MgZnMo2N4 (P-3m1) (-1.2% uniaxial strain along [0001]) was studied in r2SCAN meta-GGA, where its average transverse strain equals 0.161 %.

Mg2ZrCu (I4/mmm) was studied in SevenNet-l3i5 (machine-learned potential), where its formation energy from the elements equals -0.10 eV atom⁻¹.

Within r2SCAN meta-GGA, Sr2CuPd3P4 (P-4m2) (+1.5% isotropic strain within the (001) plane) is found to have an out-of-plane strain ε_⊥ for the (001) orientation of -1.495 %.

Within DD-r2SCANH, C10H10Fe (P2_1/c) (pressurized to 1 GPa) is found to have a calculated band gap of 6.96 eV.

Within DFT-LDA, NiAs-type ZrTe is found to have a density of states within about 0.2 eV of the Fermi energy of 0.422 states/eV per atom.

C6H4ClNO2 (P-1) (pressurized to 3 GPa) was studied in HSE06+D3, where its calculated minimum vertical band gap equals 4.415 eV and its directionally averaged hole effective mass (harmonic mean) equals 5.294 m₀.

Within rVV10, C8H8N2O2 (C2/c) is found to have an atomic volume of 9.0 Å³/atom. In the lab, it shows a volume of 9.38 Å³/atom (133 K, diffraction).

Cs4CdSc2Cl12 (R-3m) (+1.12% shear strain between [11-20] and [1-100]) was studied in r2SCAN meta-GGA, where its strain energy per atom equals 0.154 meV/atom and its shear stress equals 0.145 GPa.

Within DFT (PBEsol), Mg3BN3 (P4/mmm) is found to have a VRH shear modulus G of 51.62 GPa, a Young's modulus (Voigt–Reuss–Hill average) of 135.6 GPa, an elastic stiffness c11 of 281.9 GPa, an elastic stiffness c12 of 23.31 GPa and an elastic stiffness c13 of 51.73 GPa.

Sr3HfTiO7 (I4mm) was studied in MACE-MPA-0+D3(BJ) (machine-learned potential), where its formation energy from the elements equals -3.41 eV atom⁻¹.

Ti2W2CoAl7 (Imm2) was studied in SevenNet-l3i5 (machine-learned potential), where its atomic volume equals 14.8 Å³/atom.

V2PtNi3 (P4/mmm) was studied in HSE06 hybrid DFT, where its compression modulus equals 234 GPa.